GaB3N4 (P-43m, #215) by DFT (LDA) → volume per atom 7.1 Å3/atom
NaLiAu2F8 (C2/m, #12), +1.2% biaxial strain in the (001) plane by PBE0 → theoretical minimum direct band gap 5.356 eV, elastic strain energy 0.829 meV atom⁻¹, average in-plane stress (tensile positive) 0.728 GPa
AlInO2Cl2 (Pmm2) by r2SCAN+D3(BJ) → theoretical density 3.974 g/cc, ⟨dNN⟩ 2.133 Å, average distance d_avg from In to the 6 nearest atoms 2.258 Å, average distance d_avg from Al to the 6 nearest atoms 2.102 Å
Sc3RhAl3Si2 (P-62m) by DFT-HSE06 → theoretical E_gap 0.00 eV
Hf3ZrRu4Sb4 (P-43m, #215) by DFT-r2SCAN → volume per atom 20.8 Å3/atom
WZn2Ag (P4/mmm, #123) by r2SCAN+SOC (remark: doubtful) → mean Fermi velocity ⟨vF⟩ 7.474 10⁵ m/s
LiScC (F-43m, #216), -1% uniaxial strain along [111] by PBE0 → theoretical minimum direct band gap 2.344 eV
Ca3YLu2Ni6 (Cmmm), on the lattice of Ca3YLu2Rh6 by r2SCAN+rVV10 → theoretical E_gap 0.00 eV
AlSiCN (P3m1, #156) by DFT-PBEsol → wavenumber of the lowest-lying optical phonon at the Brillouin zone centre (negative if imaginary) 242.0 cm⁻¹, direction-averaged lattice contribution to the thermal conductivity at 300 K 285.1 W/(m·K), lattice contribution to the thermal conductivity normal to the c axis at 300 K 317.1 W/(m·K), lattice thermal conductivity κL along c at 300 K 221.0 W/(m·K), mean κ_lat of the monoisotopic crystal at T = 300 K 293.9 W/(m·K)
Pd3Al (P4/mbm) by DFT-PBEsol → stiffness matrix element C33 249.4 GPa, stiffness matrix element C44 83.28 GPa, Voigt-Reuss-Hill Poisson ratio ν_VRH 0.343, vL (polycrystal) 5.202 km s⁻¹, isotropic aggregate VS 2.541 km s⁻¹, θD from elastic constants 350.0 K
ordered Si0.5Sn0.5 (R-3m, #166), +1% uniaxial strain along [0001], other dimensions held by DFT-r2SCAN → near-Fermi-level density of states (DOS, window half-width ≈ 0.2 eV) 0.188 states/eV per atom, mean Fermi velocity ⟨vF⟩ 4.588 10⁵ m/s
TiVSi2 (Pmn21, #31) by DFT-PBEsol → wavenumber of the lowest-lying optical phonon at the Brillouin zone centre (negative if imaginary) 181.2 cm⁻¹
InGa2AlSb2As2 (Cm, #8), -3% uniaxial strain along [001] by DFT-PBEsol → wavenumber of the lowest-lying optical phonon at the Brillouin zone centre (negative if imaginary) 43.12 cm⁻¹
CrRh4 (I4/m, #87) by DFT-r2SCAN → wavenumber of the lowest-lying optical phonon at the Brillouin zone centre (negative if imaginary) 162.9 cm⁻¹
Mg2WCu3 (P4/mmm) by DFT-r2SCAN → theoretical density 8.149 g/cc, ⟨dNN⟩ 2.682 Å, lattice parameter a 2.823 Å, unit-cell parameter c 10.82 Å, mean distance d_avg of the 12 nearest atoms from the Cu site 2.734 Å
CuAu-ordered Ga0.5Al0.5As (P-4m2, #115), -2.25% biaxial strain in the (100) plane by DFT (LDA) → theoretical E_gap 0.72 eV
ZnTlAsSe (R3m, #160) by DFT-PBEsol → stiffness matrix element C33 92.52 GPa, stiffness matrix element C44 19.17 GPa, Voigt-Reuss-Hill Poisson ratio ν_VRH 0.316, vL (polycrystal) 3.498 km s⁻¹, isotropic aggregate VS 1.816 km s⁻¹, θD from elastic constants 203.1 K
Mg3V2O8 (Cmce, #64) by DFT-r2SCAN → distance from magnesium to the furthest atom in its first coordination sphere 2.144 Å
Ga2CS (P-4m2) by RPA@r2SCAN → heat of formation -0.31 eV per atom
SnPbSi6 (P-42m, #111) by DFT-r2SCAN → theoretical density 4.310 g/cc, ⟨dNN⟩ 2.448 Å, lattice parameter a 5.726 Å, unit-cell parameter c 5.810 Å, mean distance d_avg of the 4 nearest atoms from the Pb site 2.611 Å
NbPt (P4/mmm, #123) by DFT-PBEsol → product of resistivity and electron mean free path, averaged over directions 8.155 10⁻¹⁶ Ω m², in-plane ρ0 × λ (⊥ c) 7.864 10⁻¹⁶ Ω m², ρλ along the c-axis 8.806 10⁻¹⁶ Ω m², Voigt-Reuss-Hill Poisson ratio ν_VRH 0.286, vL (polycrystal) 5.326 km s⁻¹, isotropic aggregate VS 2.915 km s⁻¹
Sr3SiO5 (P-43m) by DFT-r2SCAN (remark: doubtful) → harmonic mean of the directional hole effective masses 1.385 m_e
Mg2LaHgP3 (P63/mmc, #194), -1.2% uniaxial strain along [11-20] by DFT-r2SCAN → elastic strain energy 1.015 meV atom⁻¹, uniaxial stress (tension positive) -1.231 GPa
ZrRuAuZn (Pmmm, #47) by DFT-HSE06 → heat of formation -0.43 eV per atom
TaNbRu3 (Cmcm, #63) by DFT-HSE06 → heat of formation -0.39 eV per atom
BaHOBr (P63mc) by PET-OMAD-S (machine-learned potential) → volume per atom 23.2 Å3/atom
Ca2Au2Ag2Si3Ge (C2, #5) by DFT-r2SCAN → heat of formation -0.41 eV per atom
NaBaAgVSe4 (I-4, #82) by DFT-PBEsol → wavenumber of the lowest-lying optical phonon at the Brillouin zone centre (negative if imaginary) 35.15 cm⁻¹
CdHg3Zn2S6 (P3m1, #156) by DFT-PBEsol → volume per atom 23.1 Å3/atom
TiZrTaSe6 (P3m1, #156), -0.75% biaxial strain in the (0001) plane by optB88-vdW → near-Fermi-level density of states (DOS, window half-width ≈ 0.2 eV) 0.396 states/eV per atom
K2HgSnSe4 (I-42m, #121) by r2SCAN+rVV10 → volume per atom 28.2 Å3/atom; vs measured: volume = 28.27 Å³/atom (diffraction)
ordered Cs2S0.5Te0.5 (R-3m, #166) by DFT-r2SCAN (remark: without LO-TO splitting) → highest-frequency Γ mode without LO–TO splitting 150 cm⁻¹